Hg2Zn4S3Se3 [P3m1] / DD-r2SCANH / calculated width of the largest electronic gap close to E_F: 1.750 eV / calculated energy gap between occupied and unoccupied states: 1.750 eV
B5PAs2Sb2 [Imm2], neutral Sb vacancy (site 1 of 2), 50-atom cell / PBEsol / calculated width of the largest electronic gap close to E_F: 0.225 eV / calculated energy gap between occupied and unoccupied states: 0.000 eV
zircon-type ZrSiO4, point defect C_Si, 1/6 substitution / mBJ / calculated width of the largest electronic gap close to E_F: 5.094 eV / calculated energy gap between occupied and unoccupied states: 5.094 eV [expt.: undoped ZrSiO4 (I41/amd): band gap 7.1 eV (estimate from synchrotron-excited luminescence spectra)]
tetragonal BiCa4Te2Br [I4/mmm], point defect I_Te, 1/10 substitution / HSE06 / calculated width of the largest electronic gap close to E_F: 1.778 eV / calculated energy gap between occupied and unoccupied states: 0.000 eV
HgS [Pmn21] / vdW-DF2 / calculated width of the largest electronic gap close to E_F: 0.507 eV / calculated energy gap between occupied and unoccupied states: 0.507 eV [expt.: HgS (red HgS, P3121): band gap 2.1 eV]
RuAl2 [Fddd], Sb substituting for Al, 1 in 16 / HSE06 (remark: doubtful: the moment doesn't fit the electron count, so bands are partly filled on this k-mesh) / calculated width of the largest electronic gap close to E_F: 0.264 eV / calculated energy gap between occupied and unoccupied states: 0.000 eV / total spin magnetic moment of the cell: 1.251 μB / maximum local spin moment: 0.279 μB [expt.: undoped RuAl2 (Fddd): band gap 0.3 eV (polycrystal, 95% dense, Arrhenius fit of resistivity above 500 K)]
orthorhombic TaLaN2O [Pmc21] / HSE06 / calculated width of the largest electronic gap close to E_F: 2.170 eV / calculated energy gap between occupied and unoccupied states: 2.170 eV [expt.: TaLaN2O (alloy, C2/m): band gap 1.9 eV (optical measurement)]
BeHgZnS3 [Imm2], As substituting for S (next to 2 Be), 1 in 15 / r2SCAN / calculated width of the largest electronic gap close to E_F: 1.104 eV / calculated energy gap between occupied and unoccupied states: 0.318 eV